Simulation summary

r²SCAN gives HfVO4 (Pc) a net magnetic moment of 0.17 μB per atom. r²SCAN gives the orthorhombic CoFe(100) surface (Cmmm, no. 65) (8.5 Å film) a net magnetic moment of 2.43 μB per atom. WC gives the cubic Rb2OsBr6(111) surface (Fm-3m, no. 225) (17.9 Å film) a net magnetic moment of 0.22 μB per atom. LDA gives a 2D sheet of FeNiI2Br2 a net magnetic moment of 0.96 μB per atom. WC gives CoCu (P-6m2) a net magnetic moment of 0.75 μB per atom. LDA predicts that the tetragonal Mn2CdSi(110) surface (P4/mmm, no. 123) (7.7 Å film) has a net magnetic moment of 1.17 μB per atom. PBEsol gives hexagonal NiCu (P-6m2, no. 187) a net magnetic moment of 0.08 μB per atom. PBEsol predicts that the rhombohedral PdNi(11-20) surface (R-3m, no. 166) (5.3 Å film) has a net magnetic moment of 0.57 μB per atom. LDA (VWN) gives orthorhombic FePtNi2 (Pmmm, no. 47) a net magnetic moment of 1.05 μB per atom. PBEsol gives the B2 iron monoaluminide(110) surface (8.2 Å film) a net magnetic moment of 0.72 μB per atom. PBE predicts that tetragonal dicobalt boride (Co2B) (I4/mcm, no. 140) has a net magnetic moment of 0.65 μB per atom. Experimentally, it has a saturation moment per atom of 0.5222 μB (single crystal, easy-axis spontaneous magnetization from Arrott-Belov plots). LDA predicts that hexagonal iron monogermanide has a net magnetic moment of 0.60 μB per atom. In experiments on FeGe (B20, P213), the saturation moment per atom is 0.5 μB (bulk, field-saturated helimagnet). RPBE predicts that the fcc cobalt metal(001) surface (13.8 Å film) has a net magnetic moment of 1.69 μB per atom. PBEsol predicts that the tetragonal VNbO4(100) surface (I-4m2, no. 119) (5.8 Å film) has a net magnetic moment of 0.25 μB per atom. PBEsol gives the hexagonal CoAg(10-10) surface (P6_3/mmc, no. 194) (6.9 Å film) a net magnetic moment of 0.86 μB per atom. PBEsol predicts that the rhombohedral RbGdS2(11-20) surface (R-3m, no. 166) (8.1 Å film) has a net magnetic moment of 1.75 μB per atom. PBE predicts that a film with its surfaces parallel to the (100) planes of Pd2Au3 (about 8 Å thick ({211} on the underlying cubic axes), with Co for the outermost Pd) has a net magnetic moment of 0.39 μB per atom. PBEsol predicts that the orthorhombic SrNiO2(001) surface (Cmcm, no. 63) (7.4 Å film) has a net magnetic moment of 0.25 μB per atom. PBE gives the L10 NiFe(101) surface (4.1 Å film) a net magnetic moment of 1.74 μB per atom. LDA predicts that Ni2In-type MnNiGe has a net magnetic moment of 0.86 μB per atom. PBEsol gives the α-manganese monotelluride(11-20) surface (P6_3/mmc, no. 194) (6.3 Å film) (remark: not the ground state) a net magnetic moment of 2.09 μB per atom. RPBE predicts that a film with its surfaces parallel to the (0001) planes of Ir2Ni (about 13 Å thick ({111} on the underlying cubic axes)) has a net magnetic moment of 0.21 μB per atom. revPBE predicts that the wolframite-type nickel tungsten oxide(001) surface (7.4 Å film) has a net magnetic moment of 0.33 μB per atom. PBEsol predicts that a film with its surfaces parallel to the (111) planes of gold (Au) (about 12 Å thick, with Fe for the outermost Au) has a net magnetic moment of 1.24 μB per atom. MS2 gives rhombohedral ordered CrCl1.5Br1.5 (R3, no. 146) a net magnetic moment of 0.75 μB per atom. LDA predicts that the tetragonal LaMn2Si2(101) surface (I4/mmm, no. 139) (7.4 Å film) has a net magnetic moment of 0.90 μB per atom. PBE predicts that L12 MnNi3 (Pm-3m, no. 221) has a net magnetic moment of 1.16 μB per atom. Measurements on it find a saturation moment per atom of 1.02 μB (Cu3Au type (L1_2)). WC gives Mg2CeLa (Fm-3m) a net magnetic moment of 0.23 μB per atom. HSE06 gives orthorhombic HfNbTi2O8 (Cmm2, no. 35) a net magnetic moment of 0.08 μB per atom. AM05 gives a film with its surfaces parallel to the (11-20) planes of CoPd (about 8 Å thick) a net magnetic moment of 1.13 μB per atom. revPBE gives the tetragonal CsMn2P2(101) surface (I4/mmm, no. 139) (10.9 Å film) a net magnetic moment of 0.90 μB per atom. PBEsol gives a (110) film of MnFePdSi (about 8 Å thick, with Co for the outermost Fe) a net magnetic moment of 1.12 μB per atom.